Computed values

| crystal | symmetry | system | theory | remark | result | measured |
|---|---|---|---|---|---|---|
| CdHg4Se3Te2 | Imm2, no. 44 | - | PBEsol | - | energy of formation -0.23 eV per atom | - |
| Fe5S4 | I4/m, no. 87 | - | LDA | - | density of states within about 0.2 eV of the Fermi level 0.956 states/eV per atom; spin polarisation near the Fermi level -39.60 %; largest spin moment on one atom 2.909 μB | - |
| SnGe2C | R3m, no. 160 | +2% biaxial strain parallel to (0001) | HSE06 | - | density of states within about 0.2 eV of the Fermi level 0.025 states/eV per atom | - |
| AlB4N5 | I-4 | - | LDA (VWN) | - | hole mass (harmonic mean over directions) 0.610 m_e | - |
| Cu2Ga2Se3S | C2, no. 5 | - | r2SCAN+D3(BJ)-ATM | - | energy of formation -0.61 eV per atom | - |
| MgFePt2 | P4/mmm | +0.5% biaxial strain in the (001) plane | PBEsol | - | volume 14.5 Å³ per atom | - |
| W2O3 | R-3c | - | PBEsol | - | density of states within about 0.4 eV of the Fermi level 0.117 states/eV per atom; highest zone-centre vibration of the computed cell 725.5 cm⁻¹ | - |
| Ti3ReNi2 | P4/mmm | - | HSE06 | - | density of states within about 0.4 eV of the Fermi level 0.695 states/eV per atom; highest zone-centre vibration of the computed cell 334.0 cm⁻¹ | - |
| Ti3ZnCu2Ga6 | C2/m, no. 12 | - | PBEsol | - | volume 14.2 Å³ per atom | - |
| Mo2Co3Ag | P-6m2, no. 187 | - | AM05 | - | net moment 0.34 μB per atom | - |
| SrCuGe | P6_3/mmc, no. 194 | - | r²SCAN | - | resistivity times mean free path, ρλ (along c) 104.8 10⁻¹⁶ Ω m² | - |
| TiCo2Sn | I4/mmm | - | PBEsol | - | density of states within about 0.4 eV of the Fermi level 0.545 states/eV per atom; spin polarisation near the Fermi level 1.90 %; highest zone-centre vibration of the computed cell 267.1 cm⁻¹; largest spin moment on one atom 1.033 μB | TiCo2Sn (Fm-3m): ordered moment 1.03 μB (for Co, Moment per Co) |
| Na4Cd2S2TeSe | Cm, no. 8 | - | TASK | - | mean electron mass 0.22 electron masses | - |
| Ca2SSe | R-3m | +0.75% uniaxial strain along [0001] | MS-PBEl | - | computed band gap 2.71 eV | - |
| PbCd3Se4 | I-42m, no. 121 | - | MS1 | - | hole mass (harmonic mean over directions) 0.889 m_e | - |
| MoZr2Se3Te3 | Cm, no. 8 | - | PBEsol+SOC | not the ground state | density of states within about 0.2 eV of the Fermi level 0.601 states/eV per atom; largest spin moment on one atom 1.194 μB; largest orbital moment on one atom, in size 0.022 μB | - |
| Ir2PtNi | I-4m2, no. 119 | - | WC | - | density of states within about 0.2 eV of the Fermi level 1.173 states/eV per atom; mean Fermi velocity 3.398 10⁵ m/s | - |
| chalcopyrite AgAlSe2 | - | at p = 1 GPa | PBEsol | - | computed band gap 1.12 eV | AgAlSe2 (chalcopyrite, I-42d) at ambient pressure: band gap 2.55 eV |
| Hg3SSe2 | I-4m2, no. 119 | - | LDA | - | volume 27.0 Å³ per atom | - |
| Ba2Zn2SiGe | P-6m2, no. 187 | - | LDA | - | volume 25.5 Å³ per atom | - |
| KNaCd2Bi2 | P4mm, no. 99 | - | r2SCAN+SOC | - | volume 32.0 Å³ per atom | - |
| CaPbN2 | I-42d, no. 122 | - | PBEsol | - | mean electron mass 0.21 electron masses | - |
| Sr2ZnS2F2 | P-4m2 | - | LDA | doubtful | hole mass (harmonic mean over directions) 0.900 m_e | - |
| WNi3Cu2 | P4/mmm, no. 123 | - | r²SCAN | - | resistivity times mean free path, ρλ (along c) 9.401 10⁻¹⁶ Ω m² | - |
| Ir2Ni | P-3m1, no. 164 | +2% [11-20] uniaxial strain, lateral dimensions fixed | MACE-MPA-0 (machine-learned potential) | - | lowest optical phonon at the zone centre (negative if imaginary) 84.50 cm⁻¹ | - |
| ordered Hf0.5Ti0.5Mo3 | Cmmm, no. 65 | - | r²SCAN | - | volume 16.1 Å³ per atom | - |
| SnSiO4 | P1 | - | PBEsol | - | highest zone-centre vibration of the computed cell 1047 cm⁻¹; energy of mixing from SnO2 and SiO2 in the I-4 structure 5.717 meV/atom | - |
| ScZrP | P4/nmm, no. 129 | lattice parameters set to ScTiP values | WC | - | density of states within about 0.2 eV of the Fermi level 0.765 states/eV per atom | - |
| AlZn3 | R-3m, no. 166 | +3% biaxial strain parallel to (0001) | r2SCAN-L | - | volume 15.3 Å³ per atom | - |
| KNaZn2As2 | P-3m1, no. 164 | lattice parameters set to KNaZn2P2 values | DD-PBE0 | - | computed band gap 1.26 eV | - |
| CsAgMgTe2 | I-4m2 | - | PBEsol | - | static permittivity 10.6 | - |
| Ca2TiSnO6 | Fm-3m, no. 225 | - | HISS | - | Poisson's ratio (Hill average) 0.295; longitudinal speed of sound in a polycrystal 8.258 km/s; transverse speed of sound in a polycrystal 4.449 km/s; elastic Debye temperature 646.7 K | - |